First-principles data

crystal & symmetry & system & method & volume per atom [Å³/atom] & expt. \\
\hline
Cu4MnSe4 & I-42m & at 8 GPa & GGA-PBEsol & 17 & - \\
In$_{3}$AlSc$_{4}$O$_{12}$ & No. 2 & - & SevenNet-0+D3(BJ) (machine-learned potential) & 11 & - \\
Mo$_{2}$Se$_{3}$Te & No. 187 & - & r²SCAN+D3(BJ) & 22 & - \\
CsIrSe2 & R3m & - & SevenNet-l3i5 (machine-learned potential) & 27 & - \\
Zn$_{3}$Ag$_{6}$Au$_{2}$Cd & No. 12 & - & SOGGA & 16 & - \\
CuAu-ordered AlGaAs$_{2}$ & No. 115 & - & r²SCAN & 23 & - \\
Ba2LaNbO6 & C2/m & - & SevenNet-0 (machine-learned potential) & 17 & volume = 15.61 Å³/atom (300 K, diffraction) \\
1T-hafnium(IV) selenide & No. 164 & - & r²SCAN+D3(BJ) & 25 & - \\
SnY$_{2}$S$_{4}$ & No. 12 & - & GGA-PBEsol & 26 & - \\
LaYAgZn & F-43m & - & GGA-PBEsol & 24 & - \\
AgSc$_{2}$Si$_{2}$ & No. 127 & - & PET-OMAD-S (machine-learned potential) & 17 & - \\
AlGaHf$_{4}$N$_{2}$ & No. 187 & - & r²SCAN & 16 & - \\
SnSrP & No. 129 & - & HSE06 & 29 & - \\
hexagonal zirconium(II) oxide & No. 189 & - & LDA & 12 & ZrO (Fm-3m): volume = 12.33 Å³/atom (diffraction) \\
AlB$_{2}$PAs$_{2}$ & No. 44 & +2.4% uniaxial strain along [010] & GGA-PBEsol & 16 & - \\
SrGeBr & No. 166 & - & HISS & 32 & - \\